First-principles data

DFT-HSE06 run on potassium alanate (KAlH4) (space group Cmcm) finished: calculated smallest direct gap = 3.49 eV
DFT-HSE06 run on Zn(ClO4)2 (space group P21/c) finished: calculated smallest direct gap = 6.55 eV
DFT-HSE06 run on beryllium carbonate (BeCO3) (space group Ama2) finished: calculated smallest direct gap = 8.01 eV
DFT-HSE06 run on LiCa2CuP2 (space group Pnma) finished: calculated smallest direct gap = 1.37 eV
DFT-HSE06 run on PZT 50/50 (Pb2ZrTiO6) (space group P4mm) finished: calculated smallest direct gap = 3.97 eV, calculated density = 7.81 g/cm^3, energy relative to competing phases = 28 meV atom⁻¹
DFT-HSE06 run on Rb2PdC2 (space group Pbcn) finished: calculated smallest direct gap = 2.64 eV [experiment: Rb2PdC2 (P-3m1): smallest direct gap = 2.77 eV (powder, diffuse reflectance)]
DFT-HSE06 run on Y3Bi5O12 (space group I-43m) finished: calculated smallest direct gap = 3.90 eV, calculated E_gap with SO coupling = 3.80 eV
DFT-HSE06 run on NaMg4AlP4 (space group C2/m) finished: calculated smallest direct gap = 1.48 eV
DFT-HSE06 run on sodium bismuth fluoride (NaBiF4) (space group P3) finished: calculated smallest direct gap = 6.68 eV
DFT-HSE06 run on SbPTe3 (space group R3m) finished: calculated smallest direct gap = 0.42 eV
DFT-HSE06 run on Bi2NbO4(AsO4) (space group I-4) finished: calculated smallest direct gap = 4.56 eV
DFT-HSE06 run on Hg3Ga2S2Br4 (space group P-1) finished: calculated smallest direct gap = 3.03 eV